PBEsol+D3(BJ) predicts that the (11-20) surface of Ga2NAs [P3m1] (5.4 Å film) has a VBM depth below vacuum of 5.12 eV.
GGA-PBE gives a slab cut parallel to the (0001) plane of MgO (magnesium oxide) (about 11 Å thick, with Zn for the outermost Mg) a VBM depth below vacuum of 5.82 eV.
HSE06@PBE predicts that a (100) slab of Ga2InP2As [Imm2] (6.1 Å film) has a VBM depth below vacuum of 5.56 eV.
Measurements on ZnS (phase not stated) find an ionisation energy of 7.5 eV (photothreshold). DFT-LDA predicts that the (10-10) surface of 6H-ZnS [P63mc] (11.1 Å film) has a VBM depth below vacuum of 5.29 eV.
GGA-PBEsol gives a (001) slab of C [Ia-3] (4.5 Å film, hydrogen-capped) a VBM depth below vacuum of 3.92 eV.
In the lab, the (110) surface of GaAs (F-43m) shows an ionisation energy of 5.47 eV ((110) face). GGA-PBE gives the (110) surface of zinc-blende GaAs [F-43m] (8.1 Å film) a VBM depth below vacuum of 4.98 eV.
GGA-PBE predicts that the (11-20) surface of Cd5S3Se2 [R3m] (6.4 Å film) has a VBM depth below vacuum of 5.79 eV.
r2SCAN meta-GGA predicts that a nanosheet of MoW2S4Se2 has a VBM depth below vacuum of 5.77 eV.
HSE06@PBE predicts that a (110) slab of Rb2ClI [P4/mmm] (11.7 Å film) has a VBM depth below vacuum of 5.87 eV.
rev-vdW-DF2 gives a (100) slab of SnSi3 (tin silicide) [C2/m] (13.2 Å film, hydrogen-capped) a VBM depth below vacuum of 4.83 eV.
rev-vdW-DF2 gives a nanosheet of WSeTe [P-3m1] (3 layers) (remark: doubtful) a VBM depth below vacuum of 4.37 eV.
HSE06@PBE gives a slab cut parallel to the (001) plane of KO4Cl (about 7 Å thick, with S for the outermost O) a VBM depth below vacuum of 6.86 eV.
GGA-PBEsol predicts that a (001) slab of PbF2 (lead fluoride) [P41212] (8.0 Å film) has a VBM depth below vacuum of 6.48 eV.
GGA-PBEsol predicts that a (010) slab of CdZn2O3 (cadmium zinc oxide) [Imm2] (15.0 Å film) has a VBM depth below vacuum of 6.12 eV.
GGA-PBEsol gives a (001) slab of Li4NH [I41/a] (12.3 Å film) a VBM depth below vacuum of 2.45 eV.
rev-vdW-DF2 predicts that a nanosheet of GaCrS2Br2 [Pmm2] (1 layer) has a VBM depth below vacuum of 6.01 eV.
r2SCAN meta-GGA predicts that a (110) slab of hafnon (HfSiO4) (4.7 Å film) has a VBM depth below vacuum of 8.16 eV.
r²SCAN+rVV10+SOC gives a nanosheet of Bi2Sb2SeTe5 [Cm] (1 layer) a VBM depth below vacuum of 5.18 eV.
DFT-LDA predicts that a (110) slab of Na3Cl2Br [I4/mmm] (8.6 Å film) has a VBM depth below vacuum of 6.82 eV.
Experiment gives GaSe (P-6m2) an ionisation energy of 5.4 eV (ultraviolet photoemission in ultrahigh vacuum). r²SCAN+rVV10 predicts that a nanosheet of gamma-GaSe [R3m] (4 layers) (remark: doubtful) has a VBM depth below vacuum of 5.43 eV.
PBE+D3(BJ) gives a (100) slab of GeSiO4 [Pmn21] (8.3 Å film) a VBM depth below vacuum of 6.87 eV.
GGA-PBE gives a (001) slab of Cu4TiS4 (copper titanium sulfide) [I-42m] (5.3 Å film) a VBM depth below vacuum of 5.00 eV.
r2SCAN meta-GGA gives a nanosheet of Ga6Te3SeS2 (remark: doubtful) a VBM depth below vacuum of 5.18 eV.
TPSS predicts that a nanosheet of HfSe2 (hafnium selenide) has a VBM depth below vacuum of 5.53 eV.
GGA-PBE gives the (101) surface of Zn2GeS4 [I-42m] (9.3 Å film) a VBM depth below vacuum of 5.97 eV.
DFT-LDA predicts that a (11-20) slab of Cs2O (cesium oxide) [R-3m] (6.4 Å film) has a VBM depth below vacuum of 2.12 eV.
HSEsol predicts that a (11-20) slab of Cd2SSe [P3m1] (6.4 Å film) has a VBM depth below vacuum of 6.61 eV.
HSE06+D3(BJ) predicts that a nanosheet of CdI2 (cadmium iodide) [R3m] (2 layers) has a VBM depth below vacuum of 6.93 eV.
GGA-PBE gives a sheet of TaVMoO8 (remark: doubtful) a VBM depth below vacuum of 8.87 eV.
GGA-PBEsol predicts that the (10-10) surface of Al6C3SeS2 [P31m] (5.2 Å film) has a VBM depth below vacuum of 4.56 eV.
vdW-DF-cx gives the (11-20) surface of ScAlN2 [R3m] (6.5 Å film) a VBM depth below vacuum of 4.14 eV.
DFT-LDA gives a (001) slab of argutite (GeO2) (4.3 Å film) a VBM depth below vacuum of 7.05 eV.